DFT results

Crystal & Symmetry & System & Functional & Remark & Result & lab value \\
\hline
Zr5Hg & P4/mmm & on the lattice of Zr5Zn & r²SCAN & - & mean distance to the nearest neighbour 3.080 Å; mean distance from the Hg site to its 12 nearest neighbours 3.106 Å & - \\
Co2HfSi2 & I4/mmm & -1.5% biaxial strain in the (100) plane & r²SCAN & - & phonon-limited resistivity at 300 K 11.9 μΩ cm & - \\
PtAg4Sn & C2/m & - & GGA-PBEsol & - & shear modulus (Hill average) 30.54 GPa; Young's modulus (Hill average) 84.92 GPa; Poisson's ratio (Hill average) 0.390; longitudinal speed of sound in a polycrystal 3.756 km/s; transverse speed of sound in a polycrystal 1.593 km/s; elastic Debye temperature 207.9 K & - \\
Sr$_2$LaFeO$_6$ & Fm$\bar{3}$m & - & GGA-PBEsol & not the ground state & mean electron mass 0.92 m_e & - \\
hexagonal chromium disilicide & - & - & GGA-PBEsol & without LO-TO splitting & top optical phonon 483 cm-1 & highest zone-centre phonon 456 cm⁻¹ (single crystal, 295 K, circularly polarised Raman) \\
Hg$_2$ZnSeTe$_2$ & Imm2 & -1.2% strain applied along the [100] axis & CAM-B3LYP & - & energy relative to the unstrained cell 0.825 meV/atom; uniaxial stress, positive in tension -0.699 GPa & - \\
RhCu$_2$Al & P4/mmm & - & r²SCAN & - & phonon-limited resistivity at 300 K 10.4 μΩ cm & - \\
LiZn$_2$InO$_4$ & I$\bar{4}$2m & - & r2SCAN+D3(BJ) & - & static permittivity 8.4 & - \\
Hf2RuCu & Fm-3m & -1.6% uniaxial strain along [110] & GGA-PBEsol & - & calculated band gap 0.00 eV & - \\
indium orthovanadate (InVO$_4$) & F$\bar{4}$3m & - & HSE & - & volume 26.0 Å³/atom & InVO4 (Cmcm): volume 13.53 Å³/atom (diffraction) \\
LiCa$_2$AgBr$_6$ & R3 & - & PET-MAD-S 1.6 (machine-learned potential) & - & bulk modulus 27 GPa & - \\
SnMoTe4 & Cm & - & LDA & - & energy of formation -0.07 eV/atom & - \\
NiAuBi$_3$ & P2$_1$/m & [010]–[001] shear strain: +4.5% & GGA-PBEsol & - & density of states within about 0.2 eV of the Fermi level 0.447 states/eV per atom; energy relative to the unstrained cell 1.697 meV/atom; shear stress 0.550 GPa & - \\
CuAgZnSiSe$_4$ & I$\bar{4}$ & - & GGA-PBEsol & doubtful: the gap is so narrow that the bands may be inverted & hole mass (harmonic mean over directions) 0.137 m_e & - \\
SrAu$_2$Sn$_2$ & P2$_1$/m & - & PET-OMat-S (machine-learned potential) & - & lowest optical phonon at the zone centre (negative if imaginary) 25.24 cm⁻¹ & - \\
RbClF$_2$ & C2/m & using the CsClF$_2$ cell parameters & GGA-PBEsol & without LO-TO splitting & top optical phonon 445 cm-1 & - \\
Ca$_2$LaSc & P4mm & using the Ca$_2$LaY cell parameters & r²SCAN & - & mean distance to the nearest neighbour 3.590 Å; mean distance from the Sc site to its 12 nearest neighbours 3.638 Å & - \\
Na$_3$Sr$_3$Zn$_3$BiAs$_2$ & Imm2 & - & r²SCAN & doubtful & mean electron mass 0.26 m_e & - \\
InGaAlVAs$_4$ & Pm & +1.6% strain applied along the [100] axis & GGA-PBEsol & without LO-TO splitting & top optical phonon 341 cm-1 & - \\
NaCuC$_2$ & P4/mmm & +1% strain along [100], no Poisson relaxation & GGA-PBEsol & doubtful & mean electronic relative permittivity 4.839; long-wavelength refractive index (mean over directions) 2.200 & - \\
In$_3$AlP$_3$As & R3m & - & GGA-PBEsol & without LO-TO splitting & top optical phonon 389 cm-1 & - \\
MgCd$_2$Nd & Fm$\bar{3}$m & - & r2SCAN-L & - & net moment 0.91 μB/atom & - \\
La$_2$PdIrMg$_4$ & Amm2 & using the La$_2$PdIrIn$_4$ cell parameters & BEEF-vdW & - & calculated band gap 0.00 eV & - \\
AlBN$_2$ & R3m & +0.75% strain applied along the [0001] axis & r²SCAN & - & calculated band gap 3.47 eV & - \\
Ba$_2$CaO$_3$ & Immm & - & GGA-PBEsol & without LO-TO splitting & top optical phonon 354 cm-1 & - \\
Mo$_3$S$_3$Se$_2$Te & P3m1 & - & r2SCAN+rVV10 & - & density 6.169 g/cm³; mean distance to the nearest neighbour 2.494 Å; lattice constant a 3.298 Å; lattice constant c 19.14 Å; mean distance from the Mo site to its 6 nearest neighbours 2.515 Å & - \\
CdBiO$_2$Cl & P2$_1$/m & - & r²SCAN & - & density 6.791 g/cm³; mean distance to the nearest neighbour 2.247 Å; lattice constant a 6.123 Å; lattice constant b 4.153 Å; lattice constant c 7.612 Å; β of the conventional cell 100.8 ° & a = 7.588, b = 4.14, c = 6.059 Å (293 K, powder X-ray diffraction, on the paper's own axes) \\
Pt$_3$Cd$_2$ & P$\bar{3}$m1 & - & PET-MAD-S 1.6 (machine-learned potential) & - & energy of formation -0.18 eV/atom & - \\
ZrSe$_2$I$_2$ & C2/m & biaxially strained by +1% in the (001) plane & HSE06+D3(BJ) & without LO-TO splitting & top optical phonon 332 cm-1 & - \\
AgInSnTe$_4$ & I$\bar{4}$ & - & r²SCAN & - & lattice constant a 6.316 Å; lattice constant c 12.36 Å; density 5.739 g/cm³; mean distance to the nearest neighbour 2.795 Å & - \\
Zn$_3$In & R$\bar{3}$m & - & r²SCAN & - & resistivity times mean free path, ρλ (in the basal plane) 6.907 10⁻¹⁶ Ω m²; resistivity times mean free path, ρλ (along c) 9.989 10⁻¹⁶ Ω m² & - \\
magnesium gallium selenide (MgGa$_2$Se$_4$) & I$\bar{4}$2m & - & PET-OMat-S (machine-learned potential) & without LO-TO splitting & top optical phonon 273 cm-1 & - \\